With PBEsol, we obtain for rock-salt ZnTe [Fm-3m] an elastic modulus C44 of 17.69 GPa, a νH of 0.334, a longitudinal sound speed in the polycrystalline material of 3.698 km s⁻¹, a transverse wave speed cT in a polycrystalline solid of 1.848 km s⁻¹ and a Debye temperature derived from elastic moduli of 218.0 K. In the lab, ZnTe (F-43m) shows a Poisson's ratio of 0.3 and a longitudinal speed of sound of 3.8 km/s (298 K). In the lab, ZnTe (zincblende, F-43m) shows a Debye temperature of 223 K (from elastic constants, low-temperature limit).
Calculations on kesterite-type copper zinc silicon selenide with PET-OMat-S (machine-learned potential) yield an elastic modulus C44 of 40.65 GPa, a νH of 0.298, a longitudinal sound speed in the polycrystalline material of 4.462 km s⁻¹, a transverse wave speed cT in a polycrystalline solid of 2.393 km s⁻¹ and a Debye temperature derived from elastic moduli of 284.8 K.
Calculations on GaVC₂ [P3m1] with PET-OMat-S (machine-learned potential) yield an elastic modulus C44 of 39.58 GPa, a νH of 0.350, a longitudinal sound speed in the polycrystalline material of 6.760 km s⁻¹, a transverse wave speed cT in a polycrystalline solid of 3.245 km s⁻¹ and a Debye temperature derived from elastic moduli of 471.6 K.
Calculations on CdMn₂ZnTe₄ [R3m] with SevenNet-l3i5 (machine-learned potential) yield an elastic modulus C44 of 11.47 GPa.
With CHGNet 0.3.0 (machine-learned potential), we obtain for hexagonal WSi2 [P6222] an elastic modulus C44 of 6.52 GPa, a νH of 0.432, a longitudinal sound speed in the polycrystalline material of 4.008 km s⁻¹, a transverse wave speed cT in a polycrystalline solid of 1.390 km s⁻¹ and a Debye temperature derived from elastic moduli of 197.0 K. As measured, WSi2 (I4/mmm) has a Poisson's ratio of 0.14 and a Debye temperature of 625 K (single crystal, from elastic constants, from pulse-echo elastic constants at room temperature).
With GFN1-xTB (tight binding), we obtain for Pb₄SnSe₅ [I4/mmm] an elastic modulus C44 of 16.53 GPa, a νH of 0.294, a longitudinal sound speed in the polycrystalline material of 4.272 km s⁻¹, a transverse wave speed cT in a polycrystalline solid of 2.308 km s⁻¹ and a Debye temperature derived from elastic moduli of 261.6 K.
Calculations on FeCoNi [I4mm] with PET-OMat-S (machine-learned potential) yield an elastic modulus C44 of 83.64 GPa, a νH of 0.351, a longitudinal sound speed in the polycrystalline material of 5.321 km s⁻¹, a transverse wave speed cT in a polycrystalline solid of 2.547 km s⁻¹ and a Debye temperature derived from elastic moduli of 382.0 K. Experiment gives FeCoNi (alloy, Fm-3m) a Poisson's ratio of 0.34 (isotropic average from single-crystal sound velocities).
Calculations on tantalum tetratelluride (TaTe₄) [P4/mcc] with PET-OMat-S (machine-learned potential) yield an elastic modulus C44 of 8.71 GPa.
Calculations on Cu3Au-type PdAu₃ with PBEsol yield an elastic modulus C44 of 46.06 GPa, a νH of 0.417, a longitudinal sound speed in the polycrystalline material of 3.569 km s⁻¹, a transverse wave speed cT in a polycrystalline solid of 1.344 km s⁻¹ and a Debye temperature derived from elastic moduli of 178.1 K.
With SevenNet-l3i5 (machine-learned potential), we obtain for CoCu2Al2 [R3m] an elastic modulus C44 of 54.80 GPa, a νH of 0.356, a longitudinal sound speed in the polycrystalline material of 6.245 km s⁻¹, a transverse wave speed cT in a polycrystalline solid of 2.950 km s⁻¹ and a Debye temperature derived from elastic moduli of 421.7 K.
With PET-MAD-S 1.6 (machine-learned potential), we obtain for Li₃SI [R3] an elastic modulus C44 of 13.10 GPa, a νH of 0.265, a longitudinal sound speed in the polycrystalline material of 3.933 km s⁻¹, a transverse wave speed cT in a polycrystalline solid of 2.224 km s⁻¹ and a Debye temperature derived from elastic moduli of 265.9 K.
Calculations on Ta₂VC₃ [P6̄] with PET-OMat-S (machine-learned potential) yield an elastic modulus C44 of 117.1 GPa.
With PET-OMat-S (machine-learned potential), we obtain for PtCoNiSi6 [I4mm] an elastic modulus C44 of 42.37 GPa, a νH of 0.370, a longitudinal sound speed in the polycrystalline material of 5.663 km s⁻¹, a transverse wave speed cT in a polycrystalline solid of 2.575 km s⁻¹ and a Debye temperature derived from elastic moduli of 358.1 K.
With CHGNet 0.3.0 (machine-learned potential), we obtain for MgCo₂O₃ [P3m1] (remark: not the ground state) an elastic modulus C44 of 18.99 GPa, a νH of 0.396, a longitudinal sound speed in the polycrystalline material of 5.413 km s⁻¹, a transverse wave speed cT in a polycrystalline solid of 2.248 km s⁻¹ and a Debye temperature derived from elastic moduli of 328.3 K.
With PET-MAD-S 1.6 (machine-learned potential), we obtain for CsYCdN2 [P-4m2] an elastic modulus C44 of 5.82 GPa and a νH of 0.292.
Calculations on RuCoIr [P3m1] with MACE-MPA-0 (machine-learned potential) (remark: not the ground state) yield an elastic modulus C44 of 141.5 GPa, a νH of 0.255, a longitudinal sound speed in the polycrystalline material of 5.896 km s⁻¹, a transverse wave speed cT in a polycrystalline solid of 3.379 km s⁻¹ and a Debye temperature derived from elastic moduli of 472.1 K.
With PET-MAD-S 1.6 (machine-learned potential), we obtain for PbGeC₂ [P3m1] an elastic modulus C44 of 73.26 GPa, a νH of 0.229, a longitudinal sound speed in the polycrystalline material of 5.439 km s⁻¹, a transverse wave speed cT in a polycrystalline solid of 3.224 km s⁻¹ and a Debye temperature derived from elastic moduli of 430.0 K.
Calculations on Pb₂ZrSnO₆ [P4/mmm] with MACE-MPA-0 (machine-learned potential) yield an elastic modulus C44 of 64.93 GPa, a νH of 0.292, a longitudinal sound speed in the polycrystalline material of 5.530 km s⁻¹, a transverse wave speed cT in a polycrystalline solid of 2.996 km s⁻¹ and a Debye temperature derived from elastic moduli of 408.7 K.
Calculations on RbCdScN₂ [P4̄m2] with MACE-MPA-0 (machine-learned potential) yield an elastic modulus C44 of 2.43 GPa and a νH of 0.338.
Calculations on NaSnIBr₂ [P4/mmm] with PET-MAD-S 1.6 (machine-learned potential) yield an elastic modulus C44 of 2.84 GPa.
Calculations on HgCd₃S₃Se [P3m1] with MACE-MPA-0 (machine-learned potential) yield an elastic modulus C44 of 12.24 GPa, a νH of 0.361, a longitudinal sound speed in the polycrystalline material of 3.497 km s⁻¹, a transverse wave speed cT in a polycrystalline solid of 1.633 km s⁻¹ and a Debye temperature derived from elastic moduli of 181.4 K.
Calculations on ScZnInO4 [R3m] with MACE-MPA-0 (machine-learned potential) yield an elastic modulus C44 of 48.34 GPa.
With PBE, we obtain for niobium monoarsenide (NbAs) [I4₁md] (at the lattice parameters of NbP) an elastic modulus C44 of 94.34 GPa, a νH of 0.316, a longitudinal sound speed in the polycrystalline material of 6.727 km s⁻¹, a transverse wave speed cT in a polycrystalline solid of 3.490 km s⁻¹ and a Debye temperature derived from elastic moduli of 461.6 K. As measured, unstrained NbAs (Weyl semimetal phase, I41md) has a Debye temperature of 450 K (single crystal, calorimetric, thermal relaxation calorimetry).
With PET-OMat-S (machine-learned potential), we obtain for Ni₄ZnPb [P6̄m2] an elastic modulus C44 of 12.47 GPa, a νH of 0.406, a longitudinal sound speed in the polycrystalline material of 4.083 km s⁻¹, a transverse wave speed cT in a polycrystalline solid of 1.626 km s⁻¹ and a Debye temperature derived from elastic moduli of 230.3 K.